Measurements on CaHPO4·2H2O (Cc) find a density of 2.306 g/cm³ (monoclinic, 289.65 K). According to r2SCAN+rVV10, CaHPO<sub>4</sub>·2H<sub>2</sub>O [Cc, #9] has an energy above hull of 0.0 meV/atom, a cohesive energy of 4.57 eV/atom and a density of 2.40 g/cm³.

According to r²SCAN, LiNd2OsO6 [P21/c] (remark: 4f levels left out) has a calculated band gap of 1.21 eV.

At the r2SCAN+rVV10 level, Sn<sub>5</sub>Se<sub>4</sub> [P2<sub>1</sub>/c, #14] (at 300 K) shows a lattice thermal conductivity within one 100 nm grain (a) of 0.43 W/(m K), a lattice thermal conductivity within one 100 nm grain (b) of 0.47 W/(m K) and a lattice thermal conductivity within one 100 nm grain (c) of 0.50 W/(m K).

According to r²SCAN, MgZnO2 [I-42d] (at 300 K) has a frequency below which heat is carried in 100 nm grains (50%) of 99 cm-1 and a frequency below which heat is carried in 100 nm grains (90%) of 239 cm-1.

At the r²SCAN level, ScMnZnS<sub>4</sub> [Imma, #74] (at 300 K) shows a cubic forces at classical thermal displacements percent of harmonic of 21, a four phonon percent of heat carrying phonons scattering of 7 and a tunnelling percent of conductivity of 6.

At the HSE06+SOC level, hole transport in Sn<sub>2</sub>Zn<sub>2</sub>As<sub>3</sub>P [C2, #5] shows a Seebeck coefficient at 600 K (doping 1e+18 per cm³) of 544 μV/K, a Seebeck coefficient at 600 K (doping 1e+19 per cm³) of 350 μV/K, a Seebeck coefficient at 600 K (doping 1e+20 per cm³) of 181 μV/K and a Seebeck coefficient at 600 K (doping 1e+21 per cm³) of 73 μV/K.

At the r2SCAN+U level, RbMnF4 [P21/c] shows a rms displacement at 298 K (Rb, a) of 0.151 Å, a rms displacement at 298 K (Rb, b) of 0.136 Å, a rms displacement at 298 K (Rb, c) of 0.125 Å, a rms displacement at 298 K (Mn, a) of 0.096 Å, a rms displacement at 298 K (Mn, b) of 0.088 Å and a rms displacement at 298 K (Mn, c) of 0.085 Å.

According to HSE06+SOC, hole transport in Ti<sub>3</sub>Mg<sub>2</sub>O<sub>8</sub> [P6<sub>3</sub>mc, #186] has a Seebeck coefficient at 900 K (doping 1e+18 per cm³) of 892 μV/K, a Seebeck coefficient at 900 K (doping 1e+19 per cm³) of 694 μV/K, a Seebeck coefficient at 900 K (doping 1e+20 per cm³) of 495 μV/K and a Seebeck coefficient at 900 K (doping 1e+21 per cm³) of 296 μV/K.

According to r²SCAN, o-RuMoP has a rms displacement along one axis at 298 K (Mo) of 0.059 Å, a rms displacement along one axis at 298 K (Ru) of 0.053 Å and a rms displacement along one axis at 298 K (P) of 0.060 Å.

At the r²SCAN level, CaBe2P2 [P-3m1] shows an energy above hull of 0.0 meV/atom, a cohesive energy of 4.15 eV/atom and a density of 2.49 g/cm³.

At the r2SCAN+U level, CoZnF<sub>6</sub> [R-3, #148] (at 300 K) shows a lattice thermal conductivity (a) of 5.1 W/(m K), a lattice thermal conductivity (b) of 5.1 W/(m K) and a lattice thermal conductivity (c) of 6.7 W/(m K).

As measured, Cd0.75Zn0.25O (alloy, Fm-3m) has an optical gap of 2.8 eV. According to r²SCAN, ordered Cd<sub>0.75</sub>Zn<sub>0.25</sub>O [P-43m, #215] has a calculated least direct gap of 0.20 eV.

At the r2SCAN+U level, Cr3B7O13Cl [F-43c] shows a mean phonon frequency (Cr) of 222 cm-1, a mean phonon frequency (B) of 852 cm-1, a mean phonon frequency (O) of 617 cm-1 and a mean phonon frequency (Cl) of 110 cm-1.

At the r²SCAN level, In<sub>2</sub>MgGeN<sub>4</sub> [I-42m, #121] shows a largest Pockels coefficient of 1.20 pm/V, a largest n3r of 17.7 pm/V and a largest n3r over the permittivity along the field of 1.62 pm/V.

At the r²SCAN level, Au<sub>2</sub>Nb [P6/mmm, #191] (at 600 K) (remark: These force constants put the top of the spectrum at 198 cm⁻¹, where frozen waves give 189, so the fit is doubtful) shows a frequency below which heat is carried (50%) of 84 cm-1 and a frequency below which heat is carried (90%) of 150 cm-1.

According to HSE06+SOC, electrons in the conduction band of WO<sub>8</sub>P<sub>2</sub> [Pnma, #62] has a Seebeck coefficient at 600 K (doping 1e+18 per cm³) of -757 μV/K, a Seebeck coefficient at 600 K (doping 1e+19 per cm³) of -558 μV/K, a Seebeck coefficient at 600 K (doping 1e+20 per cm³) of -360 μV/K and a Seebeck coefficient at 600 K (doping 1e+21 per cm³) of -156 μV/K.